| Compound | Space group | Case | Functional | Remark | Result | experiment |
|---|---|---|---|---|---|---|
| gamma-MoC | - | - | GGA-PBEsol | - | electronic density of states near the Fermi level (within about 0.2 eV) 0.212 states/eV per atom; mean Fermi speed 5.664 10⁵ m/s; G_VRH 258.6 GPa; Young's modulus (Voigt–Reuss–Hill average) 630.2 GPa; C11 658.0 GPa; C12 224.5 GPa | - |
| B2 C1 La1 Pt2 | No. 139 | - | GGA-PBEsol | - | phonon resistivity ρ_ph perpendicular to c at T = 300 K 28.15 μΩ·cm; phonon contribution to the c-axis resistivity at 300 K 25.28 μΩ·cm; EPC constant λ 0.696; mean free path of electrons at 300 K 5.681 nm | - |
| AlB2-type MgB₂ | - | - | DFT-LDA | - | electronic density of states near the Fermi level (within about 0.2 eV) 0.230 states/eV per atom; mean Fermi speed 8.444 10⁵ m/s | - |
| Mo1 Na2 O4 | No. 227 | - | AM05 | - | lowest q = 0 optical phonon frequency ν_opt (minus sign if imaginary) 112.2 cm⁻¹ | - |
| B2 TaMo | - | - | PET-OMat-S (machine-learned potential) | - | formation enthalpy -0.18 eV/atom | - |
| L12 NaPb₃ | - | - | PBE+D3(BJ) | doubtful | mean Fermi speed 6.073 10⁵ m/s | - |
| NbTaAl2 | I4/mmm | - | GGA-PBEsol | without LO-TO splitting | top zone-centre optical mode 317 cm⁻¹ | - |
| FeAg3 | Pm-3m | - | MACE-MPA-0 (machine-learned potential) | not the ground state | shear sound speed (polycrystalline) 1.809 km s⁻¹; elastic Debye temperature θ_D 236.7 K | - |
| T2-MgAl2C2 | P-3m1 | -3% uniaxial strain along [11-20] | GGA-PBEsol | - | lowest q = 0 optical phonon frequency ν_opt (minus sign if imaginary) 205.9 cm⁻¹; directionally averaged lattice thermal conductivity κ_L at 300 K 17.91 W/(m K); in-plane (⊥ c) lattice thermal conductivity at 300 K 20.27 W/(m K); c-axis lattice thermal conductivity at 300 K 13.20 W/(m K); κ_l,avg (300 K, no isotope scattering) 18.39 W/(m K) | - |
| rocksalt SrSe | No. 225 | - | PET-MAD-S 1.6 (machine-learned potential) | - | cell volume per atom 30.8 Å³/atom | volume = 30.23 Å³/atom (diffraction) |
| rocksalt TiN | No. 225 | +2.4% strain along the [111] axis, no transverse cell relaxation | PET-OMAD-S (machine-learned potential) | - | strain-induced change in total energy 7.578 meV atom⁻¹; stress along the uniaxial loading direction (positive for tension) 10.49 GPa | - |
| Hf2CuAl | P4/mmm | - | r²SCAN | - | K_0 125 GPa | - |